Calculated properties

compound, space group, case, method, average volume per atom [Å3/atom], measured
EuNiSn3, I4mm, +1.6% biaxial strain in the (001) plane, PET-OMat-S (machine-learned potential), 24.9, -
IrPb, P6_3/mmc, -, optB88-vdW, 21.8, volume 19.21 Å³/atom (diffraction)